DFT results

Au3Pd3Mn2 in No. 47 by HISS -> magnetic moment 1.21 μ_B/atom
Ga2Ni2Sr in No. 129 by HSE06 -> enthalpy of formation -0.38 eV/atom
PdSc2Sb3 in No. 115, +1.5% biaxial strain in the (001) plane by HSEsol -> D(E) averaged from about 0.2 eV below to about 0.2 eV above EF 0.458 states/eV per atom
V2Se in No. 129 by HSE06+D3(BJ) -> calculated band gap Eg 0.00 eV
RhCsS2 in No. 160 by PET-OMAD-S (machine-learned potential) -> bulk modulus K 69 GPa
PtHf2S2Se4 in No. 8, -1% uniaxial strain along [001] by r2SCAN+D3(BJ) -> maximum distance from Se to its first-shell neighbors 2.712 Å, average lateral strain 0.334 %
Sn2Fe2Ag4Se7S in No. 6, at 4 GPa by LDA -> magnetic moment 0.00 μ_B/atom
CoZnO2 in No. 47 by PBEsol -> enthalpy of formation -0.94 eV/atom
Ta2HfSiC4 in No. 156, on the lattice of HfTi2SiC4 by r2SCAN -> D(E) averaged from about 0.2 eV below to about 0.2 eV above EF 0.165 states/eV per atom
Pt5Co6Ti in No. 65 by r2SCAN (remark: doubtful) -> V/N 13.3 Å^3/atom
Ti2AgLi3Cs4Te8 in No. 5, -1% biaxial strain in the (001) plane by r2SCAN (remark: doubtful: the k-points may have missed a band edge, or a crossing of bands) -> me* 2.07 mₑ
Al7P6Sb in No. 8, at 0.5 GPa by PBEsol (remark: doubtful) -> me* 0.32 mₑ
rock-salt tin monoarsenide by PBEsol -> D(E) averaged from about 0.2 eV below to about 0.2 eV above EF 0.313 states/eV per atom, Fermi-surface average of vF 15.09 10⁵ m/s
YGe2 in No. 141 by PBEsol -> enthalpy of formation -0.60 eV/atom
CrLiS2 in No. 12 by AM05 -> magnetic moment 0.00 μ_B/atom
Mo3ZrS6Te2 in No. 156 by r2SCAN+D3(BJ) -> D(E) averaged from about 0.4 eV below to about 0.4 eV above EF 0.204 states/eV per atom
InNaS2 in No. 122 by PBEsol -> V/N 26.1 Å^3/atom [observed: InNaS2 (R-3m): volume = 20.76 Å³/atom (diffraction)]
In4BAs4Sb in No. 160 by PBEsol -> V/N 26.5 Å^3/atom
W3MoO12 in I4mm, at 3 GPa by HSE06 -> volume change -2.040 %
ScAgTe2 in No. 122 by vdW-DF3-opt1 -> V/N 33.2 Å^3/atom
Ga3In5N4As4 in No. 160 by GAM -> D(E) averaged from about 0.4 eV below to about 0.4 eV above EF 0.091 states/eV per atom
Fe4PtCo2 in No. 107 by PBEsol -> enthalpy of formation -0.02 eV/atom
Sn3AgCo3 in No. 8 by PET-OMat-S (machine-learned potential) -> bulk modulus K 97 GPa
OsCdBr6 in No. 148 by SevenNet-0 (machine-learned potential) -> lowest zone-center optical phonon frequency (negative if imaginary) 40.18 cm-1
CoHf5 in No. 65 by r2SCAN -> D(E) averaged from about 0.2 eV below to about 0.2 eV above EF 0.981 states/eV per atom
hafnium(IV) telluride in No. 186, +1.6% biaxial strain in the (0001) plane by HSE12 -> calculated band gap Eg 0.45 eV
Ti6InGaN2 in P4/mmm by r2SCAN -> ρ_calc 5.839 g/cm³, nearest-neighbor distance averaged over all atoms 2.225 Å, lattice constant a 4.179 Å, unit cell dimension c 8.139 Å, Ga-site bond length averaged over the 12 nearest neighbours 2.858 Å
Al7Co2Mn2 in No. 12, +2% biaxial strain in the (001) plane, other dimensions held by PBEsol+DMFT -> calculated band gap Eg 0.00 eV
V3Hf3GeSi2 in No. 189 by PBEsol -> transverse elastic wave velocity in the polycrystal 2.970 km/s, Debye temperature derived from elastic moduli 392.9 K
Pd3CoGe2 in No. 156 by PBEsol -> enthalpy of formation -0.34 eV/atom
CaSbO3 in No. 12, on the lattice of SrSbO3 by SevenNet-l3i5 (machine-learned potential) -> shear modulus (VRH average) 41.32 GPa, Hill Young's modulus EH 108.5 GPa, ν_VRH 0.313, longitudinal sound velocity vl (polycrystalline) 5.675 km/s, transverse elastic wave velocity in the polycrystal 2.960 km/s, Debye temperature derived from elastic moduli 401.8 K
Nb3WC2N2 in No. 156 by BEEF-vdW -> lowest zone-center optical phonon frequency (negative if imaginary) 109.5 cm-1